Simulation summary

PBEsol predicts that AlB4N3As2 (R3m) has a cell volume per atom of 10 Å^3/atom.
PBEsol predicts that B-Ta2O5 (+1.5% isotropic strain within the (001) plane) has a cell volume per atom of 12 Å^3/atom. When unstrained Ta2O5 (Pmmm) is measured, the volume is 12.73 Å³/atom (diffraction).